Within LDA, zinc-blende MgTe is found to have a cell volume per atom of 32.2 Å3/atom. In the lab, MgTe (P63mc) shows a volume of 33.00 Å³/atom (diffraction).

Within PET-OMat-S (machine-learned potential), Ni9In2Sb (P-3m1) is found to have a cell volume per atom of 12.9 Å3/atom.

matlockite-type SrFBr was studied in PET-OMAD-S (machine-learned potential), where its cell volume per atom equals 21.2 Å3/atom.

Within rev-vdW-DF2, Ge2SnS2Te (P3m1, #156) is found to have a cell volume per atom of 25.2 Å3/atom.